Measurements on Mg (hcp, P63/mmc) find a work function of 3.84 eV ((0001) face). Within LDA, the magnesium(0001) surface (R3̄m, rhombohedral) (20.8-Å-thick slab) is found to have a work function of 3.80 eV.

Within GGA-PBE, a gallium atom occupying a zinc lattice site (site 2 of 2) in MgZnO₂ (P3m1, trigonal) (with 25% gallium) is found to have a unit-cell parameter a of 3.324 Å, a lattice constant c of 10.44 Å, a doped-site bond distance d_avg, averaged over the 4 nearest neighbours of 2.008 Å and a volume change per atom of 1.696 %.

the PtPdSi₂(010) surface (Pmc2₁, orthorhombic) (12.2-Å-thick slab) was studied in GGA-PBE, where its DOS within ~0.2 eV of EF equals 0.448 states/eV per atom.

Within GGA-PBE, the Li₃PS₂Se₂(100) surface (P4̄2₁m, tetragonal) (15.4-Å-thick slab) is found to have a γ_surf of 0.21 J m-2.

the InAlN₂(110) surface (I4̄2d, tetragonal) (10.1-Å-thick slab) was studied in GGA-PBEsol, where its conduction band minimum below the vacuum level equals 4.47 eV.

Within GGA-PBE, the alpha-quartz germanium dioxide(0001) surface (P3₁21, trigonal) (5.6-Å-thick slab) is found to have a conduction band minimum below the vacuum level of 5.70 eV.

Within LDA, the MoAlSi(0001) surface (P3₂12, trigonal) (8.8-Å-thick slab) (remark: doubtful: it includes the strain energy of another functional's geometry) is found to have a γ_surf of 2.50 J m-2.

Within PBE+D3(BJ), I substituting for Se (site 1 of 2) in Al4TeSe2S (P3m1) (1 in 8) is found to have an energy of substitution of 1.14 eV.

An indium atom occupying a tin lattice site (site 2 of 2) in SnGe₃ (P3m1, trigonal) (with 25% indium) was studied in GGA-PBEsol, where its computed E_gap (HOMO-LUMO) equals 0.000 eV.

WMoGeSi₃ (P4mm, tetragonal) was studied in GGA-PBE, where its DOS within ~0.4 eV of EF equals 0.175 states/eV per atom.

L21 ScCu₂In was studied in WC (remark: doubtful: it includes the strain energy of another functional's geometry), where its ΔEf equals -0.31 eV atom⁻¹.

Ge₄Bi₃SbTe₁₀ (Pm, monoclinic) was studied in revPBE, where its direction-averaged hole mass mh (harmonic mean) equals 0.395 m₀.

A neutral missing titanium atom (site 2 of 3) in Ti₄Ge₃Si₅ (C2, monoclinic) (periodic cell with 36 atoms) was studied in GGA-PBEsol, where its DOS within ~0.4 eV of EF equals 0.416 states/eV per atom.

Sb2PS2 (C2/m) was studied in GGA-PBEsol, where its mean atomic volume equals 22.3 Å³ per atom.

Within HSEsol, a two-dimensional crystal of BiSb₃S₄Te₂ is found to have a computed band-gap energy of 1.51 eV.

the CdHg₄Se₄Te(010) surface (Imm2, orthorhombic) (9.0-Å-thick slab) was studied in r²SCAN, where its ionization potential (IP) equals 5.47 eV.